First-principles data

CdInBiSe (R3m, no. 160) by HSE06 (remark: doubtful: it includes the strain energy of another functional's geometry) -> enthalpy of formation -0.4 eV per atom
CdHgSe2 (Pmn21) by PBEsol -> volume per atom 28 Å³/atom
TiNiPt5 (P4/mmm) by PBEsol -> lowest zone-center optical phonon frequency (negative if imaginary) 76.25 1/cm
Mg4Si3GeN8 (P1, no. 1) by PET-MAD-S 1.6 (machine-learned potential) -> enthalpy of formation -1.2 eV per atom
Rb2BeO2 (I4/mmm, no. 139) by HSE06 -> computed VBM–CBM gap 4.1 eV
ordered Ga0.2Al0.8N (I-4, no. 82) by r²SCAN -> lowest zone-center optical phonon frequency (negative if imaginary) 252.4 1/cm, κl,avg (300 K) 103.7 W/(m K), basal-plane (⊥ c) lattice thermal conductivity at room temperature 107.0 W/(m K), c-axis phonon thermal conductivity κph at room temperature 97.04 W/(m K), mean phonon thermal conductivity κph at room temperature, excluding phonon-isotope scattering 107.3 W/(m K)
KAlSiO4 (I-4) by MACE-MPA-0 (machine-learned potential) -> enthalpy of formation -2.9 eV per atom [experiment: KAlSiO4 (kaliophilite): formation enthalpy -2108 kJ/mol (298 K)]
LuScTiCo3 (C2/m, no. 12) by PBEsol+DMFT -> largest screened d-shell local moment in the paramagnetic phase 0.313 μ_B, instantaneous d-shell moment (maximum over sites) 1.606 μ_B, mass enhancement m*/m 1.530
ordered In0.5Al0.5Cl3 (C2, no. 5) by LDA -> electron effective mass m* 0.72 m₀
Ag3ZnIn2 (P4/mmm, no. 123) by r²SCAN -> near-Fermi-level density of states (DOS, window half-width ≈ 0.2 eV) 0.271 states/eV per atom, Drude ħω_p (rms average over x, y and z) 7.866 eV, ωp (basal plane) 8.226 eV, unscreened plasma frequency along c 7.090 eV, (ρλ)_avg over directions 10.66 10⁻¹⁶ Ω m², in-plane ρλ product 9.980 10⁻¹⁶ Ω m²
BeInAlSeS3 (P1, no. 1) by PBEsol -> εs 9
Ba8Si3GeO16 (Pm) by PBEsol -> volume per atom 16 Å³/atom
HfTi4Mn (C2/m), -2.4% biaxial strain in the (001) plane by r²SCAN (remark: without LO-TO splitting) -> ω_max(Γ) 315 1/cm
zinc blende ZnS, +1.6% (110) biaxial strain by GW (G0W0@r²SCAN) -> computed minimum direct band gap 3.398 eV [experiment: unstrained ZnS (zinc blende, F-43m): band gap 3.7 eV]
ScNi5 (F-43m, no. 216), +1.6% (111) biaxial strain by r²SCAN -> volume per atom 12 Å³/atom [experiment: unstrained ScNi5 (P6/mmm): volume 12.34 Å³/atom (diffraction)]
SrIr2O6 (P-31m, no. 162) by PBEsol -> net magnetization 0.1 μB per atom